SnZnYb (P6_3mc) was studied in r²SCAN+rVV10, where its calculated E_gap equals 0.00 eV. In experiments on SnZnYb (P63mc), the band gap is 0 eV (metallic, no gap).
Within HSE06 hybrid DFT, InRbCs2I4 (P2/m) is found to have a calculated largest E_g near the Fermi energy of 3.654 eV and a calculated energy gap between occupied and unoccupied states of 3.654 eV.
Within DFT (PBEsol), the (110) surface of K3In2Br5 (I4/mmm) (9.8 Å film) is found to have a CBM depth below vacuum of 2.45 eV.
ZrHfGe2O8 (Pm) was studied in PBEsol0, where its calculated largest E_g near the Fermi energy equals 4.524 eV and its calculated energy gap between occupied and unoccupied states equals 4.524 eV.
Within HSEsol, the (10-10) surface of GaMn3Hf2 (P6_3/mmc) (4.2-Å-thick slab) is found to have a WF of 4.22 eV.
Within HSE06 hybrid DFT, the (100) surface of barium zincate (BaZnO2) (Pna2_1) (9.5-Å-thick slab) is found to have a calculated minimum direct energy gap of 2.766 eV.
WZr3HfC5 (R3m) was studied in DFT-LDA (remark: doubtful: the cells may differ in a second way, such as a distortion that only some of them made, so their differences needn't come from the stated change), where its electronic DOS in a window of about ±0.4 eV centered on the Fermi energy equals 0.241 states/eV per atom.
Within r2SCAN meta-GGA, SnZn2Mg2SiO8 (C2/m) is found to have a mean atomic volume of 10.8 Å3/atom.
The neutral Al self-interstitial (Al(i)) in Al2LaSi2 (P-3m1) (45-atom supercell, referenced to the pure elements) was studied in MS1 (remark: doubtful: it includes the strain energy of another functional's geometry), where its ΔE_f equals 0.91 eV.
Ga2FeTa6 (P-62m) was studied in MS-B86bl, where its E_f equals -0.20 eV/atom.
Within DFT-LDA, an O atom occupying a N lattice site (ON) (3-fold site) in ditungsten trinitride (W2N3) (P6_3/mmc) (1 of 24 replaced) (remark: doubtful: it includes the strain energy of another functional's geometry) is found to have a substitution energy E_sub of -3.16 eV.
Ir4ZnSn7 (Immm) (close pair) was studied in r²SCAN+SOC, where its electronic DOS in a window of about ±0.4 eV centered on the Fermi energy equals 0.483 states/eV per atom.
Within DFT (PBEsol), a Hg atom occupying an In lattice site (HgIn) in indium(III) telluride (In2Te3) (I4_1md) (1 of 12 replaced) is found to have a calculated largest E_g near the Fermi energy of 0.897 eV and a calculated energy gap between occupied and unoccupied states of 0.000 eV. As measured, undoped In2Te3 (sphalerite, F-43m) has a band gap of 1.04 eV.
A neutral Mg vacancy defect (VMg) in InPt2Mg (I4/mmm) (32-atom supercell, referenced to the pure elements) was studied in OFR2 (remark: doubtful: it includes the strain energy of another functional's geometry), where its ΔE_f equals 1.77 eV.
Within PET-OMat-S (machine-learned potential), Bi2Pd4Ca3 (C2/m) is found to have a compression modulus of 53 GPa.
Within DFT (PBEsol), Pt2NiCo5 (Amm2) is found to have an electronic DOS in a window of about ±0.4 eV centered on the Fermi energy of 1.132 states/eV per atom, a spin polarization near the Fermi level of -57.59 %, a largest local spin magnetic moment μ_spin of 1.729 μ_B and an energy of mixing ΔE_mix (reference states: Co5Pt3 and Co5Ni3, both in space group Cmmm) of 4.908 meV per atom.